At the r²SCAN+rVV10 level, TlBiO2 [C2/c] shows a bulk modulus B_0 of 27 GPa.
Experimentally, NaCrS2 (caswellsilverite, R-3m) has a density of 3.3 g/cm³ (calculated from cell, X-ray). At the r²SCAN+rVV10 level, NaCrS2 [P-3m1] shows a ρ of 3.25 g/cc and a cohesion energy of 4.03 eV atom⁻¹.
According to HSE06, NaTlF2 [R-3m] has a calculated min. direct gap of 3.68 eV.
At the r²SCAN+rVV10 level, NaSnC6 [P-1] shows a formation enthalpy of -0.05 eV atom⁻¹.
According to r²SCAN+D4, As8S9Cl2 [Cm] has a ρ of 3.12 g/cc and an energy above the convex hull of competing phases of 34 meV/atom.
At the r2SCAN level, GdU2O5F [P-3m1] shows a mean atomic volume of 13.7 Å^3/atom.
At the DD-r²SCANH with spin-orbit coupling level, PbBiO2F [P-1] shows a lowest direct band-to-band transition energy minus band gap in DD-r2SCANH of 0.07 eV.
According to r²SCAN+rVV10, NaSmB4O8 [P21212] has a ρ of 3.75 g/cc and an energy above the convex hull of competing phases of 48 meV/atom.
According to r²SCAN+rVV10, TiNS4 [P-1] has a formation enthalpy of -0.71 eV atom⁻¹.
In the lab, Ca2CuO3 (Immm) shows a density of 4.28 g/cm³ (single crystal, directly measured density). According to r²SCAN+rVV10, Ca2CuO3 [Immm] has a ρ of 4.32 g/cc, an energy above the convex hull of competing phases of -6 meV/atom and a cohesion energy of 5.32 eV atom⁻¹.
At the r2SCAN level, RbCo2F7 [I41/amd] shows a mean atomic volume of 13.8 Å^3/atom.
At the r2SCAN level, NaIrSn4 [I4/mcm] shows a mean atomic volume of 24.6 Å^3/atom.
According to r²SCAN+rVV10, Au3TeBr [P21/m] has a mean atomic volume of 27.4 Å^3/atom.
When CuSeO3 (Pnma) is measured, the saturation moment per atom is 0.14 μB (powder, magnetometry). According to r²SCAN+rVV10, perovskite CuSeO3 [Pnma] has a magnetization M of 0.20 μ_B/atom.
According to r2SCAN, Cu2CdO3 [Pmmn] has a ρ of 6.72 g/cc, an energy above the convex hull of competing phases of 34 meV/atom and a cohesion energy of 3.79 eV atom⁻¹.
According to r2SCAN, TaVCr [Imma] has a formation enthalpy of -0.10 eV atom⁻¹.
According to r2SCAN, Ti2Ga2Al3Ge [C222] has a bulk modulus B_0 of 118 GPa.
According to r2SCAN, Gd4CBi2 [I4/mmm] has a magnetization M of 4.28 μ_B/atom.
When CaF2 (fluorite, Fm-3m) is measured, the formation enthalpy is -1219.6 kJ/mol (298 K). At the PBE level, CaF2 [Fddd] shows a formation enthalpy of -3.62 eV atom⁻¹.
According to r2SCAN, LiYGa4 [P-6m2] has a magnetization M of 0.00 μ_B/atom.
According to HSE06, MgBeO2 [Pna21] has a magnetization M of 0.00 μ_B/atom.
At the r2SCAN level, Cs2Fe2O3Se [Pnc2] shows a mean atomic volume of 22.5 Å^3/atom.
According to r2SCAN, La2ScTiO6 [P21/c] has a maximum local moment m_max of 0.60 Bohr magnetons, a saturation magnetisation μ_0M_s of 0.09 T and an energetic preference for ferromagnetism over the lowest-lying alternative ordering of 1 meV per magnetic atom.
According to r²SCAN+rVV10, Cs2MgRu(CN)6 [Fm-3m] has a magnetization M of 0.00 μ_B/atom.